Computed values

| crystal | space group | case | theory | remark | result | experiment |
|---|---|---|---|---|---|---|
| trigonal As$_{3}$Ga$_{2}$In | P3m1 | (10-10) plane strained biaxially by +0.8% | DFT-PBEsol | - | unit-cell parameter c 10.17 angstrom; calculated density 5.350 g/cc; mean distance to the closest neighbouring atom 2.488 angstrom; minimum distance from As to its nearest neighbors 2.457 angstrom; maximum distance from As to its first-shell neighbors 2.645 angstrom; out-of-plane strain ε$_{⊥}$ for the (10-10) orientation -0.567 % | - |
| trigonal C$_{2}$GeSi$_{2}$Sn | P3m1 | - | DFT (r2SCAN) | doubtful: it includes the strain energy of another functional's geometry | formation energy from the elements 0.1 eV atom⁻¹ | - |
| LiCuH2 | R-3m | started as C2/m | r²SCAN+D3(BJ) | doubtful: it includes the strain energy of another functional's geometry | relative energy E$_{rel}$ (reference: P4/mmm structure) 9.31 meV/atom | - |
| tetragonal O$_{2}$SbTl | P4mm | - | MACE-MPA-0+D3(BJ) (machine-learned potential) | - | elastic stiffness coefficient c$_{44}$ 13.63 GPa; polycrystalline Poisson's ratio ν (Hill average) 0.269 | - |
| ε-indium monoselenide | - | - | PBE+D3(BJ) | - | lattice parameter a 4.038 angstrom; unit-cell parameter c 16.61 angstrom; calculated density 5.487 g/cc; mean distance to the closest neighbouring atom 2.662 angstrom; shortest In–X distance (X any atom) 2.662 angstrom | a = 4.005, c = 16.64 Å (X-ray diffraction); InSe (rhombohedral, R3m): density 5.53 g/cm³ |
| Ge2TeSe | R3m | - | DFT (r2SCAN) | - | computed minimum direct energy gap 0.496 eV | - |
| 1T-PtSe2 | P-3m1 | at 2 GPa | PBE+D3(BJ) | - | atomic volume 19 A^3/atom | PtSe2 (P-3m1) at ambient pressure: volume 20.18 Å³/atom (diffraction) |
| orthorhombic B$_{2}$GaN$_{3}$ | Imm2 | (001) plane strained biaxially by +1.6% | GW (G0W0@PBEsol) | - | computed minimum direct energy gap 4.511 eV | - |
| Li7HfO6 | R3 | - | WC | doubtful: it includes the strain energy of another functional's geometry | formation energy from the elements -2.1 eV atom⁻¹ | - |
| B1 rubidium hydride | - | - | DFT-PBEsol | - | polycrystalline Poisson's ratio ν (Hill average) 0.206; longitudinal sound velocity v$_{l}$ (polycrystalline) 2.993 km s⁻¹; v$_{t}$ (polycrystal) 1.821 km s⁻¹; elastic-constant Debye temperature T$_{D}$ 202.1 K | - |
| tetragonal B$_{2}$FePd | I-4m2 | - | DFT-PBEsol | - | DOS near E$_{F}$ (about ±0.2 eV) 0.644 states/eV per atom; DOS spin polarization near E$_{F}$ -67.62 %; highest spin moment of any atom 0.881 μB | - |
| rhombohedral Br$_{3}$Cl$_{3}$Cs$_{2}$Ti | R3m | at 1.5 gigapascals | DFT-PBEsol | - | atomic volume 29 A^3/atom | - |
| orthorhombic ordered Hf$_{0.5}$Ti$_{0.5}$Si | Cmmm | at 20 gigapascals | DFT (LDA) | - | DOS near E$_{F}$ (about ±0.2 eV) 0.437 states/eV per atom | - |
| cubic boron nitride | F-43m | (001) plane strained biaxially by +2% | DFT-PBE | - | ε$_{s}$ 7 | unstrained BN (zincblende, F-43m): static permittivity 7.1 |
| rhombohedral S$_{8}$Sn$_{3}$Ti | R-3m | +2% uniaxial strain parallel to [1-100] | DFT (r2SCAN) | - | atomic volume 23 A^3/atom | - |
| orthorhombic Ge$_{3}$SSe$_{2}$ | Immm | - | DFT (r2SCAN) | - | bulk modulus K 64 GPa | - |
| La2CrO6 | I-42m | - | PET-OMAD-S (machine-learned potential) | without LO-TO splitting | highest Γ-point phonon frequency 914 cm^-1 | La2CrO6 (C2/c): highest zone-centre phonon 921 cm⁻¹ (powder, Raman) |
| TiNi2Au | Fm-3m | - | DFT (LDA) | - | DOS near E$_{F}$ (about ±0.2 eV) 1.019 states/eV per atom; ⟨v$_{F}$⟩ 3.119 10⁵ m/s | - |
| orthorhombic Cu$_{2}$KNbSe$_{4}$ | Ama2 | (001) biaxial strain, ε$_{∥}$ = -2.4%, ε$_{⊥}$ = 0 | MACE-MPA-0 (machine-learned potential) | - | E$_{strained}$ − E$_{unstrained}$ 3.638 meV/atom; average in-plane stress (tensile positive) -0.989 GPa | - |
| CoCuSbP | P3m1 | - | DFT-PBE | without LO-TO splitting | highest Γ-point phonon frequency 289 cm^-1 | - |
| Cu2InGaO4 | Pnnm | +1% biaxial strain in the (100) plane | DFT-PBE | - | computed bandgap 0.4 eV | - |
| L11 CuNi | R-3m | (0001) biaxial strain, ε$_{∥}$ = -3.6%, ε$_{⊥}$ = 0 | DFT (LDA) | doubtful | magnetic moment 0.0 μB per atom | - |
| anti-bixbyite magnesium phosphide | - | - | DFT-PBEsol | - | atomic volume 22 A^3/atom | volume 21.65 Å³/atom (diffraction) |
| rhombohedral S$_{4}$Se$_{3}$Zn$_{7}$ | R3m | ordered R3m structure with 14% unlike-atom pairs | DFT (r2SCAN) | - | relative energy taking the R3m atomic ordering with 29% unlike-species pairs as zero -0.183 meV/atom | - |
| tungsten disulfide | - | isolated sheet | LAK | - | ionization energy 5.9 eV | - |
| monoclinic ordered Sn$_{0.5}$Si$_{0.5}$O$_{2}$ | C2 | +1.6% uniaxial strain parallel to [010] | DFT (LDA) | - | computed minimum direct energy gap 2.779 eV | - |
| double perovskite La2CrFeO6 | R-3 | -3% uniaxial strain along [0001], other dimensions held | DFT-PBE | not the ground state | computed bandgap 0.0 eV | - |
| rhombohedral Al$_{3}$Ni$_{2}$ | R-3m | (11-20) plane strained biaxially by +3% | EAM (force field) | - | E$_{strained}$ − E$_{unstrained}$ 9.535 meV/atom; average in-plane stress (tensile positive) 3.322 GPa | - |
| hexagonal MoSSe | P-6m2 | - | GFN1-xTB (tight binding) | doubtful: it relaxed to a cell whose proportions differ from the given one's by over 8% | bulk modulus K 49 GPa | - |
| monoclinic Mo$_{2}$NbSe$_{4}$ | C2/m | ε = +3% along [001], all other strain components zero | DFT-PBE | - | DOS near E$_{F}$ (about ±0.2 eV) 0.591 states/eV per atom; E$_{strained}$ − E$_{unstrained}$ 7.814 meV/atom; σ$_{uniaxial}$ (tensile > 0) 4.190 GPa | - |
| trigonal AuInTe$_{2}$ | P3m1 | - | DFT (r2SCAN) | doubtful | ⟨v$_{F}$⟩ 3.313 10⁵ m/s | - |
| Ca4PdO6 | R-3c | -3.6% biaxial strain in the (0001) plane | DFT (r2SCAN) | - | lattice parameter a 8.964 angstrom; unit-cell parameter c 11.49 angstrom; calculated density 4.521 g/cc; mean distance to the closest neighbouring atom 2.142 angstrom; minimum distance from Pd to its nearest neighbors 2.008 angstrom; maximum distance from Pd to its first-shell neighbors 2.008 angstrom | - |